Simulation summary

When orthorhombic copper selenophosphate (Pmn2₁) ((001) biaxial strain, ε∥ = -3%, ε⊥ = 0) is calculated with HSE, the calculated smallest valence-to-conduction band gap at the same k-point is 1.365 eV. Experiment gives Cu3PSe4 (Pmn21) an optical gap of 1.4 eV (at room temperature, by diffuse reflectance, on a powder).
We ran GGA-PBEsol on monoclinic hafnium dioxide (applied [010]–[001] shear of +4.5%) and found that its calculated smallest valence-to-conduction band gap at the same k-point is 4.060 eV. As measured, unstrained HfO2 (monoclinic, P21/c) has a smallest direct gap of 5.61 eV (powder, 300 K, diffuse reflectance).
When orthorhombic WMo₃S₆Se₂ (Imm2) (applied [001]–[100] shear of +5.4%) is calculated with rev-vdW-DF2, the calculated smallest valence-to-conduction band gap at the same k-point is 1.110 eV.
We ran LDA on monoclinic disodium carbonate (P2₁/m) and found that its calculated smallest valence-to-conduction band gap at the same k-point is 4.041 eV.
When Ca2NiPdO6 (R3) is calculated with HSE, the calculated smallest valence-to-conduction band gap at the same k-point is 2.781 eV.
We ran PBEsol0 on tetragonal Cu₆TaVTe₈ (P-4m2) and found that its calculated smallest valence-to-conduction band gap at the same k-point is 2.283 eV.
When C10CdMn2O10 (P-1) is calculated with TASK, the calculated smallest valence-to-conduction band gap at the same k-point is 3.935 eV.
We ran r²SCAN on beta-silver gallate ((100) in-plane biaxial strain of -0.5%) and found that its calculated smallest valence-to-conduction band gap at the same k-point is 0.735 eV. Experiment gives unstrained AgGaO2 (β, cristobalite structure, Pna21) a band gap of 2.18 eV.
We ran PBE0-1/3 on monoclinic Ge₂H₂Cl₄ (P2₁/c) and found that its calculated smallest valence-to-conduction band gap at the same k-point is 6.865 eV.
We ran DD-RSH-CAM on orthorhombic ScAl₂N₃ (Amm2) and found that its calculated smallest valence-to-conduction band gap at the same k-point is 3.835 eV.
We ran HSE on ZnHgSSe (P3m1) (-4.5% biaxial strain in the (10-10) plane, other dimensions held) and found that its calculated smallest valence-to-conduction band gap at the same k-point is 1.434 eV, its directionally averaged hole effective mass (harmonic mean) is 0.314 m_e, its total energy per atom referenced to zero strain is 49.34 meV/atom and its direction-averaged in-plane stress σip (positive for tension) is -7.572 GPa.
We ran HSE on tetragonal lanthanum orthoarsenate (I4₁/a) and found that its calculated smallest valence-to-conduction band gap at the same k-point is 6.254 eV and its directionally averaged hole effective mass (harmonic mean) is 2.485 m_e.